revM11 predicts that In₃Al₃Sb₂As₄ (P3m1) has a calculated minimum direct energy gap of 4.878 eV.
DFT (LDA) gives Rb3AuI2 (Immm) a calculated minimum direct energy gap of 3.376 eV.
DFT-r2SCAN predicts that Sr4SbTe2Cl (I4/mmm) (-1.2% biaxial strain in the (100) plane) has a calculated minimum direct energy gap of 1.374 eV.
DD-PBE0+SOC predicts that AsP₃O₄F₄ (P1) has a calculated minimum direct energy gap of 7.166 eV.
In the lab, unstrained Si3N4 (Fd-3m) shows a band gap of 4.85 eV (powder, soft X-ray emission and absorption). M06 predicts that cubic silicon nitride (ε_[001] = +0.8%, uniaxial) has a calculated minimum direct energy gap of 5.694 eV.
Measurements on GaS (P63/mmc) find a smallest direct gap of 3.05 eV (hexagonal). r2SCAN+D3(BJ) predicts that hexagonal gallium(II) sulfide has a calculated minimum direct energy gap of 2.223 eV.
DFT-HSE06 gives AlGeO₃ (P3̄1m) a calculated minimum direct energy gap of 5.043 eV.
DD-r2SCANH gives Ga₄AlP₄As (Imm2) ((010) plane strained biaxially by +1.6%) a calculated minimum direct energy gap of 2.146 eV.
DFT-HSE06 predicts that Ba₄PBiO (I4mm) has a calculated minimum direct energy gap of 1.112 eV.
WC gives AlBNP (P3m1) a calculated minimum direct energy gap of 1.307 eV.
DFT (LDA) gives AlAgSeS (P3m1) a calculated minimum direct energy gap of 0.949 eV.
TASK gives GeSiC₂ (P6̄m2) a calculated minimum direct energy gap of 2.390 eV.
DFT-r2SCAN predicts that VCuSe2 (P63mc) (remark: doubtful: the gap is so narrow that the bands may be crossed or inverted) has a calculated minimum direct energy gap of 0.572 eV.
ωB97X predicts that RbBa₂SbO (P4/mmm) (constrained to the KBa₂SbO lattice) has a calculated minimum direct energy gap of 4.726 eV.
DFT-HSE06 predicts that KScS₂ (R3̄m) has a calculated minimum direct energy gap of 3.707 eV.
PBE0 predicts that CdZnTe2 (Pmc21) has a calculated minimum direct energy gap of 2.470 eV.